Calculated properties

We ran PBE+D3(BJ) on a nanosheet of orthorhombic Sb2Se3 in Pnma (1 layer thick) and found that its E_form is -0.13 eV atom⁻¹.
When an orthorhombic ordered Zr0.5Ti0.5O2(100) slab in Pmn21 (3.9-Å-thick slab) is calculated with HSE06, the IP is 8.66 eV.
We ran PBE on orthorhombic Co2NiSi6 in Immm and found that its E_form is -0.44 eV atom⁻¹.
We ran vdW-DF2 on M'-type O4TaY (remark: doubtful: it includes the strain energy of another functional's geometry) and found that its E_form is -3.66 eV atom⁻¹. In the lab, O4TaY (P2/c) shows a formation enthalpy of -2067 kJ/mol, or -3.571 eV/atom (M' monoclinic, powder, 298 K, oxide melt solution calorimetry with literature oxide enthalpies).
When a Mo(001) slab (11.1-Å-thick slab) is calculated with LDA, the electronic DOS in a window of about ±0.2 eV centered on the Fermi energy is 0.984 states/eV per atom.
When the (10-10) surface of Ta2NbC3 in P-3m1 (8.2 Å film) is calculated with PET-MAD-S 1.6 (machine-learned potential), the E_surf is 3.61 J m-2.
When a Ta substitutional on Ti in NTi (substituted fraction x = 1/16) is calculated with PBE, the unit-cell parameter a is 4.260 Å, the average bond length at the dopant site (6 nearest neighbors) is 2.149 Å and the lattice volume change on a per-atom basis is 0.932 %.
When monoclinic CdMgO5Zn3 in Cm is calculated with MACE-MPA-0 (machine-learned potential), the E_form is -1.71 eV atom⁻¹.